At the MEAM (force field) level, TiCo in Pm$\bar{3}$m (+1.5% biaxial strain in the (001) plane) shows a volume of 12.7 Å³/atom.
According to PBE+D3, LiBaBi in P$\bar{6}$2m (+2% uniaxial strain along [0001]) has a volume of 34.2 Å³/atom.
According to BLYP, In$_2$ZrN$_2$S$_2$ in P$\bar{6}$m2 (at 4 GPa) has a volume of 18.3 Å³/atom.
At the PET-OMAD-S+D3(BJ) (machine-learned potential) level, CaBe2As2 in P-3m1 (+1% uniaxial strain along [0001]) shows a volume of 16.7 Å³/atom.
At the PET-OMAD-S (machine-learned potential) level, TaNb$_5$P$_6$ in Imm2 (+2.4% biaxial strain in the (010) plane) shows a volume of 16.0 Å³/atom.
At the PBE level, β-trigermanium tetranitride in P6$_3$/m (+2% uniaxial strain along [0001]) shows a volume of 12.8 Å³/atom.
According to r2SCAN+D3(BJ), 2H-stannic sulfide in P$\bar{3}$m1 (+3% biaxial strain in the (0001) plane) has a volume of 23.7 Å³/atom.
At the PBE level, InAl$_2$P$_3$ in Pmm2 (+2% uniaxial strain along [010]) shows a volume of 22.7 Å³/atom.
At the PBE+U level, olivine MgFeSiO$_4$ shows a volume of 11.1 Å³/atom.
According to PBEsol, MgCo$_6$Ge$_6$ in P6/mmm has a volume of 12.7 Å³/atom. In the lab, MgCo6Ge6 (P6/mmm) shows a volume of 13.27 Å³/atom (diffraction).
According to GFN1-xTB (tight binding), GeSi3 in P-4m2 (+3% biaxial strain in the (100) plane) has a volume of 23.5 Å³/atom.
At the PBEsol level, In$_4$YSc$_3$N$_8$ in P3m1 shows a volume of 15.2 Å³/atom.